Benchmark for C10H24CdCl2N4S2 (P-1)

Volume. Calculations give 10.25 Å³/atom with r2SCAN+rVV10. Measurements give 10.81 Å³/atom (293 K, diffraction).